Calculated properties

SiTiW in No. 129 was studied in RPA@r2SCAN, where its energy of formation equals -0.35 eV/atom. Within LAK, OSe5Ti6 in No. 189 (remark: doubtful: it includes the strain energy of another functional's geometry) is found to have an energy of mixing from TiO and TiSe in the P-6m2 structure of 169.1 meV/atom. Within PBEsol, BeTe4Zn3 in No. 215 (-1.5% biaxial strain in the (001) plane) is found to have a static permittivity of 10.7. Within r2SCAN, Ti4TaCo3 in P4/mmm (remark: doubtful: a missing or small moment may come from starting with too little spin, or none) is found to have an energy of formation of -0.21 eV/atom. Within SevenNet-l3i5 (machine-learned potential), C3Mo2Ta in No. 187 is found to have a volume of 10.8 Å³/atom. Within r2SCAN, N6NbTi5 in No. 164 is found to have a volume of 9.7 Å³/atom. chalcopyrite N2SnZn (+1% biaxial strain in the (001) plane, other dimensions held) was studied in HSE06 (remark: without LO-TO splitting), where its top optical phonon equals 672 cm-1. Ag3Cu3Pt2 in No. 69 was studied in PBEsol, where its energy of formation equals 0.01 eV/atom. Within AM05+SOC, F6SrV in No. 166 (on the lattice of BaVF6) is found to have a net moment of 0.12 μB/atom. AlGa2LaMg in No. 119 was studied in PBEsol, where its energy of formation equals -0.50 eV/atom. Within PBEsol, ClH3Rb4 in No. 221 is found to have a hole mass (harmonic mean over directions) of 1.113 m_e, a shear modulus (Hill average) of 8.69 GPa, a Young's modulus (Hill average) of 21.61 GPa, a highest zone-centre vibration of the computed cell of 479.1 cm⁻¹, an energy of mixing from RbCl and RbH in the Fm-3m structure of 26.63 meV/atom and a Poisson's ratio (Hill average) of 0.243. Within PET-OMat-S (machine-learned potential), Al4IrPd2 in No. 65 is found to have an energy of formation of -0.79 eV/atom. TiAgZnAl in Pmmm was studied in HSE06 (remark: doubtful: it relaxed to a cell whose proportions differ from the given one's by over 8%), where its lowest optical phonon at the zone centre (negative if imaginary) equals 89.09 cm⁻¹. Within SevenNet-l3i5 (machine-learned potential), La2PtNiZn4 in Amm2 (remark: without LO-TO splitting) is found to have a top optical phonon of 185 cm-1. Within HSE06, BiK3O9Ta2 in No. 164 is found to have a theoretical smallest direct gap of 3.479 eV. Within PET-OMat-S (machine-learned potential), GeNaP in No. 186 is found to have a shear modulus (Hill average) of 23.96 GPa, a Young's modulus (Hill average) of 59.28 GPa, an elastic constant C11 of 93.48 GPa, an elastic constant C12 of 17.53 GPa, an elastic constant C13 of 17.49 GPa and an elastic constant C33 of 55.62 GPa. Within r2SCAN, RbK2InCl4 in P2/m is found to have an energy of formation of -1.90 eV/atom. Cl6MgRbSb in No. 149 (on the lattice of RbMgSbBr6) was studied in HSE06, where its theoretical smallest direct gap equals 4.371 eV. BaCu3O6Sr2 in No. 12 was studied in r2SCAN+D3(BJ)-ATM, where its theoretical band gap equals 0.00 eV. Ta2Mo in P4/nmm was studied in HSE06, where its energy of formation equals -0.08 eV/atom. Within HSE06, CHfInTi2 in No. 123 is found to have an elastic constant C33 of 343.0 GPa, an elastic constant C44 of 81.34 GPa, a Poisson's ratio (Hill average) of 0.242, a longitudinal speed of sound in a polycrystal of 5.950 km/s, a transverse speed of sound in a polycrystal of 3.473 km/s and an elastic Debye temperature of 454.3 K. Within r2SCAN+D4, GaAlO2 in R-3m (-2.4% uniaxial strain along [1-100]) is found to have a density of states within about 0.2 eV of the Fermi level of 0.008 states/eV per atom. Within optB86b-vdW, CrPbRu2 in No. 166 (on the lattice of CrRu2Sn) is found to have a density of states within about 0.4 eV of the Fermi level of 0.499 states/eV per atom and a largest spin moment on one atom of 2.344 μB. Within r2SCAN, SiTe8V4 in No. 216 is found to have a density of states within about 0.4 eV of the Fermi level of 0.444 states/eV per atom, a spin polarisation near the Fermi level of 82.13 % and a largest spin moment on one atom of 2.128 μB. Within HSE06, Nb2CuC in R-3m is found to have an energy of formation of -0.32 eV/atom. Within rVV10, FeI4 in No. 65 is found to have a density of states within about 0.4 eV of the Fermi level of 1.046 states/eV per atom, a highest zone-centre vibration of the computed cell of 190.3 cm⁻¹ and a largest spin moment on one atom of 2.325 μB. Within HSE06, Cr6N2PdPt in No. 225 (+2.25% shear strain between [001] and [110]) is found to have a theoretical band gap of 0.00 eV. CaH6LuNa in No. 174 (-0.5% biaxial strain in the (0001) plane) was studied in PBEsol, where its energy relative to the unstrained cell equals 0.190 meV/atom and its mean in-plane stress, positive in tension equals -0.582 GPa. Within PBEsol, Al2CoFe in No. 225 is found to have an elastic constant C44 of 152.3 GPa, a Poisson's ratio (Hill average) of 0.231, a longitudinal speed of sound in a polycrystal of 7.688 km/s, a transverse speed of sound in a polycrystal of 4.548 km/s and an elastic Debye temperature of 667.7 K. Ag2Al3Ba in No. 191 was studied in PBEsol, where its phonon-limited resistivity at 300 K equals 16.6 μΩ cm. Na2RbRhCl6 in R3 was studied in mBEEF, where its theoretical band gap equals 2.57 eV. gamma-Si3N4 in Fd-3m (+2.4% uniaxial strain along [001]) was studied in PBEsol, where its volume equals 8.4 Å³/atom. In experiments on unstrained Si3N4 (P63/m), the volume is 10.40 Å³/atom (295 K, diffraction).